Experimentally, BaPb3 (R-3m) has a formation enthalpy of -176 kJ/mol. When BaPb$_{3}$ in P6$_{3}$/mmc, #194 is calculated with DFT-r2SCAN, the formation enthalpy is -0.49 eV/atom.
When Sr$_{2}$CuO$_{2}$(CO$_{3}$) in P$\bar{4}$2$_{1}$m, #113 is calculated with DFT-r2SCAN, the calculated lowest direct bandgap is 1.32 eV.
When LuAlCl$_{6}$ in R3, #146 is calculated with r2SCAN+rVV10, the average volume per atom is 25.0 Å3/atom.
When GaCrF$_{6}$ in R$\bar{3}$, #148 is calculated with DFT-PBE, the maximum local magnetic moment is 2.38 Bohr magnetons, the spontaneous magnetization is 0.35 T and the energetic preference for ferromagnetism over the lowest-lying alternative ordering is 2 meV per magnetic atom.
When Na4LiTe3 in I4/mcm is calculated with r2SCAN+rVV10, the formation enthalpy is -1.05 eV/atom.
When hexagonal triberyllium dinitride is calculated with DFT-PBE, the magnetization M is 0.00 Bohr magnetons per atom.
When Na4Fe5O10 in P1 is calculated with r2SCAN+U, the calculated electronic band gap is 0.56 eV.
We ran DFT-r2SCAN on YThW$_{2}$N$_{6}$ in R32, #155 and found that its formation enthalpy is -1.24 eV/atom.
When NaCdVO4 (Cmcm) is measured, the volume is 13.19 Å³/atom (diffraction). We ran DFT-PBE on NaCdVO4 in Cmcm and found that its average volume per atom is 13.9 Å3/atom.
When NaEuBO$_{3}$ in C2/c, #15 is calculated with DFT-r2SCAN, the formation enthalpy is -2.71 eV/atom.
When In$_{2}$TeS in Cm, #8 is calculated with r2SCAN+rVV10, the shear modulus of elasticity is 12.7 GPa and the E is 32.3 GPa.
When Heusler YPd$_{2}$In is calculated with DFT-r2SCAN, the density is 8.99 g/cc, the signed distance to the hull of all other phases (positive above) is 10 meV atom⁻¹, the cohesive energy per atom is 4.55 eV/atom and the electronic DOS g(E$_{F}$) is 0.48 per eV per atom.